Calculated properties

Task: estimate the PBEsol+SOC result for SiTi (I-4m2).
Answer: density of electronic states g(E) within roughly 0.2 eV on either side of the Fermi level 0.422 states/eV per atom and average electron speed at the Fermi level 3.864 10⁵ m/s

Task: estimate the DFT-PBE result for CuPt-ordered Ga$_2$AsSb (remark: doubtful).
Answer: mass per unit volume 5.175 g/cm³

Q: What does DFT-PBEsol give for Au$_3$CuNi$_2$Sn$_2$ (Amm2, No. 38) ([100] axis strained uniaxially by -2.4%)?
A: The maximum first-shell bond length around tin is 2.917 Å and the average Poisson strain is 1.259 %.

Task: estimate the DFT-PBE result for La2RuAlO6 (P4/mmm) (at 12 GPa).
Answer: density of electronic states g(E) within roughly 0.2 eV on either side of the Fermi level 0.311 states/eV per atom, spin polarization ratio near the Fermi energy -12.42 % and maximum site-projected spin moment 0.326 μ_B

Task: estimate the DFT-PBE result for SrRuO3 (I4/mcm).
Answer: density of electronic states g(E) within roughly 0.2 eV on either side of the Fermi level 0.462 states/eV per atom, spin polarization ratio near the Fermi energy -27.50 % and maximum site-projected spin moment 1.232 μ_B
In the lab, SrRuO3 (Pnma) shows an ordered moment of 1.4 μB (for Ru, neutron powder diffraction).

Q: What does PET-MAD-S 1.6+D3(BJ) (machine-learned potential) give for B$_2$NP (P$\bar{6}$m2, No. 187) (external pressure of 3 GPa)?
A: The volume per atom is 12.1 Å³/atom.

Task: estimate the DFT-r2SCAN result for GeCuPF (P4/mmm, No. 123).
Answer: calculated electronic band gap 0.00 eV

Q: What does DFT-PBEsol give for TiSi3O8 (Immm)?
A: The enthalpy of formation is -2.84 eV/atom.

Q: What does PBEsol+U give for Cu$_2$InGaO$_4$ (P$\bar{3}$m1, No. 164) (remark: doubtful)?
A: The harmonic mean of the directional hole effective masses is 2.469 m0.

Q: What does PET-OMAD-S (machine-learned potential) give for Hg$_2$Zn$_2$S$_3$Te (P3m1, No. 156) ([1$\bar{1}$00], [0001] shear strain component = +6.75%)?
A: The total energy per atom referenced to zero strain is 5.991 meV atom⁻¹ and the shear stress τ is 1.186 GPa.

Q: What does DFT-PBEsol give for Te11Se (C2) (+2% biaxial strain in the (001) plane) (remark: doubtful)?
A: The total energy per atom referenced to zero strain is 4.868 meV atom⁻¹.

Q: What does rSCAN give for a sheet of YCI (+1.2% equibiaxial in-plane strain)?
A: The density of electronic states g(E) within roughly 0.2 eV on either side of the Fermi level is 0.314 states/eV per atom.

Q: What does DFT-PBE give for high quartz (silicon dioxide) ((0001) biaxial strain, ε = +1%)?
A: The total energy per atom referenced to zero strain is 1.212 meV atom⁻¹ and the mean in-plane normal stress in the tension-positive convention is 1.464 GPa.

Q: What does DFT-PBEsol give for MgCdZn$_2$O$_4$ (R3m, No. 160) (+2.25% biaxial strain parallel to (11$\bar{2}$0), zero out-of-plane strain)?
A: The calculated electronic band gap is 0.43 eV.

Q: What does mBJ give for MgCdPb$_2$O$_4$ (Pm, No. 6) ([001], [010] shear strain component = +1.8%) (remark: doubtful)?
A: The harmonic mean of the directional hole effective masses is 3.040 m0.

Q: What does DFT-PBEsol give for HZO (P$\bar{4}$m2, No. 115) ((001) biaxial strain, ε = +1%)?
A: The lowest optical-branch frequency at the BZ center (negative for an imaginary mode) is 72.48 1/cm.

Q: What does DFT (LDA) give for Pt$_4$PdNi$_3$Si$_8$ (Pm, No. 6) ((001) biaxial strain, ε = -1.6%)?
A: The maximum first-shell bond length around nickel is 2.849 Å and the strain component in the direction normal to (001) is 1.734 %.

Task: estimate the DFT-PBE result for Hf$_3$N$_2$O$_3$ (Cmcm, No. 63).
Answer: harmonic mean of the directional hole effective masses 0.940 m0

Q: What does HSEsol give for silver cobalt oxide (R$\bar{3}$m, No. 166) (at the lattice parameters of NaCoO$_2$) (remark: doubtful: the step to a band edge, which was taken from another method's bands, may not hold here)?
A: The calculated minimum direct band gap is 3.082 eV.

Q: What does DFT-PBEsol give for Ru5Si3 (Pbam) (+1.6% biaxial strain in the (001) plane, other dimensions held)?
A: The total energy per atom referenced to zero strain is 10.92 meV atom⁻¹ and the mean in-plane normal stress in the tension-positive convention is 8.436 GPa.

Task: estimate the WC result for iron (Im$\bar{3}$m, No. 229) (+1.6% biaxial strain parallel to (001), zero out-of-plane strain).
Answer: calculated electronic band gap 0.00 eV
When unstrained Fe (Im-3m) is measured, the band gap is 0 eV (a metal, no gap).

Task: estimate the DFT-PBE result for Ni$_3$Cu$_3$Sn$_2$ (R$\bar{3}$m, No. 166) (external pressure of 15 GPa).
Answer: volume per atom 12.6 Å³/atom

Task: estimate the GW (G0W0@PBEsol) result for YInN$_2$ (R$\bar{3}$m, No. 166).
Answer: calculated minimum direct band gap 2.634 eV

Q: What does MACE-MPA-0 (machine-learned potential) give for MgFeO$_2$ (Pmmm, No. 47) ((001) biaxial strain, ε = +0.5%) (remark: doubtful)?
A: The volume per atom is 10.7 Å³/atom.